r2SCAN with independent particles and r2SCAN's gap run on RbLi2Sb (space group Pmmn), gap: own, wavelength: 589, thickness: 500 finished: ion-clamped dielectric constant within the independent-particle approximation (IPA) = 6.23
r2SCAN+rVV10 with independent particles and r2SCAN+rVV10's gap run on KSnSb (space group P6_3mc, no. 186) finished: ion-clamped dielectric constant within the independent-particle approximation (IPA) = 10.83, spread of the absorption onset energy E_onset between polarisations = 0.63 eV
r2SCAN+rVV10 with independent particles and HSE06's gap run on gallium antimonate (space group P2_1/c, no. 14) finished: ion-clamped dielectric constant within the independent-particle approximation (IPA) = 3.75, Abbe number = 36.9, spread of the absorption onset energy E_onset between polarisations = 0.88 eV, photovoltaic efficiency limit for an absorber thickness of 500 nm = 0.3 %, absorption coefficient at 589 nm = 0.00 per μm
r2SCAN+D4 with independent particles and r2SCAN+D4's gap run on zirconium nitride iodide (space group R-3m, no. 166) finished: ion-clamped dielectric constant within the independent-particle approximation (IPA) = 7.29, spread of the absorption onset energy E_onset between polarisations = 0.03 eV
r2SCAN+rVV10 with independent particles and HSE06's gap run on BaCu2O2 (space group I41/amd) finished: ion-clamped dielectric constant within the independent-particle approximation (IPA) = 5.08, spread of the absorption onset energy E_onset between polarisations = 0.65 eV, photovoltaic efficiency limit for an absorber thickness of 500 nm = 7.1 %, absorption coefficient at 589 nm = 0.00 per μm
r2SCAN+rVV10 with independent particles and HSE06's gap run on Cs3Sn2Br9 (space group P3m1, no. 156) finished: ion-clamped dielectric constant within the independent-particle approximation (IPA) = 5.19, spread of the absorption onset energy E_onset between polarisations = 0.02 eV, photovoltaic efficiency limit for an absorber thickness of 50 nm = 18.2 %, absorption coefficient at 589 nm = 11.70 per μm
r2SCAN with independent particles and G0W0's gap run on LiTaMoO6 (space group Pbcn, no. 60) finished: ion-clamped dielectric constant within the independent-particle approximation (IPA) = 4.98, Abbe number = 22.1, spread of the absorption onset energy E_onset between polarisations = 0.24 eV, photovoltaic efficiency limit for an absorber thickness of 500 nm = 0.0 %, absorption coefficient at 285 nm = 3.78 per μm
an independent-particle absorption spectrum (r2SCAN, shifted to HSE06's gap) run on K2Na3Au5H15 (space group Fmmm, no. 69) finished: ion-clamped dielectric constant within the independent-particle approximation (IPA) = 9.44, IPA birefringence Δn(0) in the static limit = 1.001, independent-particle refractive index in the long-wavelength limit = 3.07, spread of the absorption onset energy E_onset between polarisations = 0.72 eV, computed absorption onset relative to the band gap = 0.08 eV
r2SCAN+rVV10 with independent particles and HSE06's gap run on Tl3SbTe3 (space group P1, no. 1), gap: HSE06, wavelength: 589, thickness: 500 finished: ion-clamped dielectric constant within the independent-particle approximation (IPA) = 18.15
r2SCAN with independent particles and G0W0's gap run on orthorhombic tin selenide (space group Pnma, no. 62) finished: ion-clamped dielectric constant within the independent-particle approximation (IPA) = 17.64, spread of the absorption onset energy E_onset between polarisations = 0.38 eV, photovoltaic efficiency limit for an absorber thickness of 500 nm = 24.1 %, absorption coefficient at 1064 nm = 1.24 per μm; vs measured: electronic permittivity = 16 (single crystal, along c, 295 K, far-infrared reflectance)
an independent-particle absorption spectrum (r2SCAN+D4, shifted to HSE06's gap) run on NbNBr2 (space group Imm2, no. 44) finished: ion-clamped dielectric constant within the independent-particle approximation (IPA) = 5.24, computed absorption onset relative to the band gap = 0.27 eV
r2SCAN with independent particles and r2SCAN's gap run on KGeSiH (space group P3m1, no. 156) finished: ion-clamped dielectric constant within the independent-particle approximation (IPA) = 8.27, spread of the absorption onset energy E_onset between polarisations = 0.38 eV
r2SCAN with independent particles and HSE06's gap run on SrCaSi2N4 (space group I-4, no. 82), gap: HSE06, wavelength: 589, thickness: 500 finished: ion-clamped dielectric constant within the independent-particle approximation (IPA) = 4.38
r2SCAN+rVV10 with independent particles and HSE06's gap run on Rb2CuTaSe4 (space group Fddd, no. 70) finished: ion-clamped dielectric constant within the independent-particle approximation (IPA) = 5.01, Abbe number = 9.3, spread of the absorption onset energy E_onset between polarisations = 0.23 eV, photovoltaic efficiency limit for an absorber thickness of 500 nm = 3.0 %, absorption coefficient at 589 nm = 0.00 per μm
an independent-particle absorption spectrum (r2SCAN, shifted to HSE06's gap) run on barium zincate (space group Cmcm, no. 63) finished: ion-clamped dielectric constant within the independent-particle approximation (IPA) = 3.56, IPA birefringence Δn(0) in the static limit = 0.077, independent-particle refractive index in the long-wavelength limit = 1.89, Abbe number = 24.4, spread of the absorption onset energy E_onset between polarisations = 1.05 eV, computed absorption onset relative to the band gap = 1.08 eV
r2SCAN+rVV10 with independent particles and r2SCAN+rVV10's gap run on MgIn2SnP4 (space group I-42m, no. 121) finished: ion-clamped dielectric constant within the independent-particle approximation (IPA) = 9.24, spread of the absorption onset energy E_onset between polarisations = 0.01 eV
r2SCAN+rVV10 with independent particles and HSE06's gap run on SrSbSe2F (space group P2_1/c, no. 14) finished: ion-clamped dielectric constant within the independent-particle approximation (IPA) = 8.96, spread of the absorption onset energy E_onset between polarisations = 0.77 eV, photovoltaic efficiency limit for an absorber thickness of 500 nm = 32.0 %, absorption coefficient at 589 nm = 19.23 per μm
r2SCAN+rVV10 with independent particles and HSE06's gap run on gallium arsenate (space group P2_1/c, no. 14) finished: ion-clamped dielectric constant within the independent-particle approximation (IPA) = 3.85, Abbe number = 38.6, spread of the absorption onset energy E_onset between polarisations = 0.80 eV, absorption coefficient at 589 nm = 0.00 per μm
r2SCAN+rVV10 with independent particles and HSE06's gap run on chromium(II) chloride (space group P4_2/mnm, no. 136), gap: HSE06, wavelength: 589, thickness: 500 finished: ion-clamped dielectric constant within the independent-particle approximation (IPA) = 3.62
r2SCAN+rVV10 with independent particles and HSE06's gap run on LaSi2P6 (space group Cmc2_1, no. 36) finished: ion-clamped dielectric constant within the independent-particle approximation (IPA) = 10.90, spread of the absorption onset energy E_onset between polarisations = 0.45 eV, photovoltaic efficiency limit for an absorber thickness of 500 nm = 27.0 %, absorption coefficient at 589 nm = 4.05 per μm
r2SCAN+rVV10 with independent particles and HSE06's gap run on ordered Hg0.5Cd0.5S (space group Ibam, no. 72), gap: HSE06, wavelength: 589, thickness: 500 finished: ion-clamped dielectric constant within the independent-particle approximation (IPA) = 6.32
r2SCAN+rVV10 with independent particles and r2SCAN+rVV10's gap run on ordered In0.5Ga0.5S (space group R3m, no. 160) finished: ion-clamped dielectric constant within the independent-particle approximation (IPA) = 6.97, spread of the absorption onset energy E_onset between polarisations = 1.12 eV
r2SCAN+rVV10 with independent particles and r2SCAN+rVV10's gap run on Zn3BeTe4 (space group R3m, no. 160) finished: ion-clamped dielectric constant within the independent-particle approximation (IPA) = 7.85, spread of the absorption onset energy E_onset between polarisations = 0.12 eV
r2SCAN with independent particles and G0W0's gap run on CsTaMoO6 (space group Ima2, no. 46) finished: ion-clamped dielectric constant within the independent-particle approximation (IPA) = 4.44, Abbe number = 20.0, spread of the absorption onset energy E_onset between polarisations = 0.03 eV, absorption coefficient at 285 nm = 0.00 per μm